First-principles data

orthorhombic MnNdO3 by DFT (r2SCAN) => volume 11.8 Å³ per atom [lab value: volume 11.90 Å³/atom (diffraction)]
rhombohedral I6Li2Mn (R-3) by r2SCAN+rVV10 => volume 31.6 Å³ per atom
tetragonal KMgSb (P4/nmm) by DFT (r2SCAN) => volume 31.9 Å³ per atom [lab value: volume 31.65 Å³/atom (diffraction)]
hexagonal ReSiTi (P-62m) by DFT (r2SCAN) => volume 14.3 Å³ per atom
LiMn2I6 (C2/m) by r2SCAN+rVV10 => volume 32.7 Å³ per atom
Mg4Zn12SeS15 (R3m) by DFT (r2SCAN) => volume 20.5 Å³ per atom
UNbC2 (R-3m) by DFT (r2SCAN) => volume 13.0 Å³ per atom
ZrCuAl2 (P4/mmm) by DFT (r2SCAN) => volume 16.2 Å³ per atom
orthorhombic K2O3Pb (Cmc2_1) by HSE06+D3 => volume 17.7 Å³ per atom [lab value: K2O3Pb (P63/mcm): volume 15.87 Å³/atom (diffraction)]
monoclinic Ag2GaInSe2Te2 (C2) by r2SCAN+rVV10 => volume 28.9 Å³ per atom
rhombohedral B2K2O6Zr (R-3m) by DFT (r2SCAN) => volume 12.8 Å³ per atom [lab value: volume 12.83 Å³/atom (diffraction)]
orthorhombic Ag2GePbS4 (Ama2) by hybrid DFT (HSE06) => volume 23.4 Å³ per atom
monoclinic AsRuTe (P2_1/c) by r2SCAN+rVV10 => volume 19.7 Å³ per atom
cubic TiS2 (Fd-3m) by DFT (r2SCAN) => volume 19.7 Å³ per atom [lab value: TiS2 (C2/m): volume 39.12 Å³/atom (diffraction)]
tetragonal SbV2 (I4/mmm), spin-unpolarized by DFT (r2SCAN) => volume 17.3 Å³ per atom
Ca2Pd2Bi (Immm) by r2SCAN+rVV10 => volume 23.1 Å³ per atom
AlZr4N3 (P63/mmc), no spin by DFT (r2SCAN) => volume 14.2 Å³ per atom
tetragonal InNaTe2 (I4/mcm) by DFT (r2SCAN) => volume 31.8 Å³ per atom [lab value: volume 31.53 Å³/atom (diffraction)]
tetragonal Ba3O5Sn (I4/mcm) by hybrid DFT (HSE06) => volume 18.5 Å³ per atom
SrCa(CO3)2 (Pmc21) by r2SCAN+rVV10 => volume 11.8 Å³ per atom [lab value: volume 12.24 Å³/atom (diffraction)]
OF2 (Aea2) by r2SCAN+rVV10 => volume 13.9 Å³ per atom
monoclinic Ag5CdMg2 (C2/m) by r2SCAN+rVV10 => volume 17.6 Å³ per atom
triclinic Bi17In6LuO36 (P1) by r2SCANh => volume 16.3 Å³ per atom
IrCuAl2 (Cmme) by DFT (r2SCAN) => volume 13.3 Å³ per atom
triclinic Ag2CdSe2SiTe2 (P1) by r2SCAN+rVV10 => volume 27.9 Å³ per atom
orthorhombic KO4PbV (Pnma) by DFT-PBEsol => volume 15.8 Å³ per atom
B2 AlIr by DFT-PBEsol => volume 13.4 Å³ per atom
monoclinic AsMo2Pt (C2/m) by DFT (r2SCAN) => volume 15.4 Å³ per atom
monoclinic La6P2SSe3 (C2/m) by DFT (r2SCAN) => volume 27.8 Å³ per atom
rhombohedral AlCr3Mg2S8 (R-3m) by DFT (r2SCAN) => volume 18.8 Å³ per atom
rhombohedral AuF48In8Sc7 (R-3) by PBE0 => volume 16.6 Å³ per atom
chalcopyrite Sb2SiZn by HSE06+D3 => volume 26.3 Å³ per atom